DFT results

crystal & symmetry & system & lab value & functional & result \\
\hline
InScN2 & P3m1 & - & - & r²SCAN & m$_{e}$* 0.22 m_e \\
TiSnTe & P3m1 & - & - & PBEsol & ρ$_{calc}$ 7.130 g/cm3; average nearest-neighbor distance ⟨d$_{NN}$⟩ 2.754 Å; unit-cell parameter a 3.485 Å; cell length c 6.514 Å; ⟨d$_{NN}$⟩ (Te site, 3-fold coordination) 2.692 Å \\
Ga4PAs3 & I-42m & - & Ga4PAs3 (alloy, F-43m): band gap 1.72 eV (film, photoluminescence) & PBE+D3(BJ) & calculated bandgap 0.66 eV \\
GaSbSeTe$_{2}$ & Imm2, no. 44 & uniaxially strained by +0.5% along [001] & - & PET-OMat-S (machine-learned potential) & average volume per atom 28.1 A^3/atom \\